- calcium telluride (space group P6_3/mmc): rev-vdW-DF2 volume 32.1 A^3/atom; vs observed: CaTe (Fm-3m): volume 31.93 Å³/atom (diffraction)
- Zr3Co4Si4 (space group I4/mmm): DFT-LDA volume 13.6 A^3/atom
- hafnium silicide (Hf5Si3) (space group P6_3/mcm): r²SCAN volume 18.3 A^3/atom
- SnZn2SiAs4 (space group I-4): r2SCAN+rVV10 volume 23.1 A^3/atom
- Ba5Ta2O10 (space group C2): r²SCAN volume 16.4 A^3/atom
- Al3CuP2Se2 (space group P-4m2): r2SCAN+rVV10 volume 20.9 A^3/atom
- cadmium zinc sulfide (CdZnS2) (space group Pmc2_1): r2SCAN+rVV10 volume 22.0 A^3/atom
- K2Ca4AuSnSb2 (space group I4/mmm): r2SCAN+rVV10 volume 32.9 A^3/atom
- AgBi4ReO10 (space group P-1): HSE volume 14.7 A^3/atom
- barium strontium telluride (BaSr3Te4) (space group Pm-3m): HSE volume 39.3 A^3/atom
- CoTi4P6O24 (space group R-3): r2SCAN+U volume 12.5 A^3/atom
- Mg7Sc14Zr2Te28Se4 (space group Cm), no spin: r2SCAN+rVV10 volume 30.6 A^3/atom
- magnesium cadmium scandium selenide (Mg3CdSc8Se16) (space group P-4m2): r2SCAN+rVV10 volume 24.8 A^3/atom
- Cs8As2Se7 (space group P-1): r2SCAN+rVV10 volume 41.4 A^3/atom
- NaTaW3O12 (space group R-3c): HSE volume 16.1 A^3/atom
- VWO5 (space group P4/n): r2SCAN+U+rVV10 volume 12.9 A^3/atom
- scheelite-type lutetium orthovanadate (space group I4_1/a): GGA-PBEsol volume 11.2 A^3/atom; vs observed: LuVO4 (I41/amd): volume 12.80 Å³/atom (298 K, diffraction)
- CsMoTcO7 (space group Cmc21): r2SCAN+U+rVV10 volume 15.4 A^3/atom
- silicon carbide (space group Pbca): r²SCAN volume 10.5 A^3/atom; vs observed: SiC (27-layer polytype, R3m): volume 10.34 Å³/atom (diffraction)
- Ti-Ru-Ag compound Ti16Ru15Ag (space group Fm-3m): r²SCAN volume 14.6 A^3/atom
- Hf15N16 (space group Im-3m): r2SCAN+rVV10 volume 11.8 A^3/atom
- Y-Ir compound YIr5 (space group P6/mmm): r²SCAN volume 17.2 A^3/atom
- Li-Ti-Pd compound LiTiPd (space group P4/nmm): BEEF-vdW volume 15.5 A^3/atom
- cesium indium gallium fluoride (Cs2InGaF6) (space group Fm-3m): r²SCAN volume 18.9 A^3/atom